formula, space group, case, lab value, theory, remark, conduction band minimum below the vacuum level [eV]
CdSe, -, "(10-10) surface slab, roughly 15 angstroms thick", -, RPBE, -, 4.4
BiSbTe3, C2/m, "atomically thin sheet, layer count 2", -, PBE+D3(BJ), -, 4.3
Li2O, Fm-3m, "(110) surface, 13.1 Å film", -, HSE06@PBE, -, 1.3
HfZrSe4, -, "neutral Hf vacancy in a sheet, 24-atom cell", -, HSE03, -, 6.3
LiSiNO, Pca2_1, "(100) facet, 5.2 Å thick layer", -, DFT-PBEsol, -, 2.5
GaAlP2, P3m1, "(11-20) facet, 7.6 Å thick layer", -, PBE+D3(BJ), -, 3.8
ScBiSb2Te6, Cm, "sheet, 3 layers", -, DFT-HSE06, doubtful, 5.5
orthorhombic GeS, Pnma, "atomically thin sheet, 1 layer thick", GeS (Pnma): electron affinity = 4.11 eV (photoemission ionisation energy minus band gap), rev-vdW-DF2, -, 3.5
cubic ScN, -, "(001) facet, 6.8 Å thick layer", -, DFT-r2SCAN, -, 3.1
chalcopyrite MgSiN2, -, "(110) facet, 8.2 Å thick layer", -, DFT-PBE, -, 2.8
In3Al3P3Sb2As, P31m, "(10-10) facet, 12.6 Å thick layer", -, RPBE+D3, -, 3.9
Li2CdZnP2, R3m, "(11-20) facet, 8.4 Å thick layer", -, DFT-PBEsol, -, 3.2
t-ZrO2, -, "(100) facet, 16.3 Å thick layer", ZrO2 (phase not stated): electron affinity = 2.07 eV, HSE06@PBE, -, 1.4
WZ AlAs, -, "(10-10) facet, 13.9 Å thick layer", AlAs (F-43m): electron affinity = 3.5 eV (approximate value), rev-vdW-DF2, -, 4.0
InAlAsP, P3m1, "(11-20) facet, 8.2 Å thick layer", -, DFT-PBE, -, 3.8
Sn2ScBiSb2Te8, -, atomically thin sheet, -, optB88-vdW, doubtful, 4.1